When barium nickelate (#221) is calculated with PBEsol+DMFT, the long-time d-shell moment in the paramagnet (maximum over sites) is 0.141 μ_B, the max. d-shell μ_inst is 1.249 μ_B and the quasiparticle mass renormalization is 1.193.
When InBa2SbP (#11) (at 1 GPa) is calculated with DFT (r2SCAN), the density of states within about 0.2 eV of the Fermi energy is 0.456 states/eV per atom.
We ran SCAN on CdLuCsS3 (#63) and found that its volume is 27.8 Å^3/atom.
We ran rVV10 on C6H6I2N2O (#2) and found that its formation energy per atom is -0.28 eV per atom.
When Cu3NiCo (#42) (Fmm2 order) is calculated with EAM (force field), the volume is 11.5 Å^3/atom.
When VNb3 (#63) (-3% uniaxial strain along [001]) is calculated with DFT (LDA), the density of states within about 0.2 eV of the Fermi energy is 1.533 states/eV per atom.
We ran N12 on CuHg2InS4 (Cm) and found that its volume is 23.2 Å^3/atom.
When AuNi6Pt (#123) is calculated with DFT (LDA), the calculated bandgap is 0.00 eV.
We ran DFT (r2SCAN) on Lu4ScGa5 (P4/mmm) and found that its volume is 20.4 Å^3/atom.
We ran PET-OMAD-S (machine-learned potential) on Cu2YSi (#63) and found that its lowest optical-branch frequency at the BZ center (negative for an imaginary mode) is 79.85 cm^-1.
In the lab, Ba2YNbO6 (Fm-3m) shows a volume of 14.99 Å³/atom (diffraction). We ran MACE-MPA-0+D3(BJ) (machine-learned potential) on BYNO (#225) and found that its volume is 15.4 Å^3/atom.
We ran DFT-PBEsol on AlIn6N7 (#139) (remark: doubtful: the gap is so narrow that the bands may be crossed or inverted) and found that its calculated bandgap is 0.13 eV.
We ran r2SCANh on silver tetrachloroaurate (#12) (+3% uniaxial strain along [001]) and found that its calculated Eg (direct) is 1.864 eV.
We ran vdW-DF-C09 on IrY3 (#63) (on the lattice of Y3Ni) (remark: doubtful: the average over energy may be far from the value at the Fermi level itself, and can even change the other way) and found that its density of states within about 0.2 eV of the Fermi energy is 1.310 states/eV per atom.
When AgPd3Nb2 (#99) is calculated with HSE03, the calculated bandgap is 0.00 eV.
We ran DFT-PBEsol on LiLa2RuO6 (C2/m) and found that its magnetization M is 0.30 Bohr magnetons per atom.
When tungsten (#223) (+2% uniaxial strain along [111]) is calculated with OFR2 (remark: doubtful: the average over energy may be far from the value at the Fermi level itself, and can even change the other way), the density of states within about 0.2 eV of the Fermi energy is 0.357 states/eV per atom.
When Pt4FeZr (#216) is calculated with DFT (r2SCAN), the magnetization M is 0.51 Bohr magnetons per atom.
When Al2BiLuO6 (#123) is calculated with DFT-PBEsol, the electron effective mass is 0.41 m_e.
When PtRh3Ca2 (#166) (at 2.5 GPa) is calculated with DFT (LDA), the density of states within about 0.2 eV of the Fermi energy is 0.766 states/eV per atom.
We ran DFT-PBEsol on GaHg2NaSe3S (#8) and found that its volume is 26.7 Å^3/atom.
We ran PET-OMat-S (machine-learned potential) on Al2Ru (#63) and found that its bulk modulus is 161 GPa.
We ran DFT (LDA) on PbIr2Ca2 (#71) and found that its calculated bandgap is 0.00 eV.
We ran DFT-PBEsol on orthorhombic beryllium silicon nitride (-0.8% uniaxial strain along [010]) (remark: without LO-TO splitting) and found that its top zone-centre optical mode is 933 cm^-1.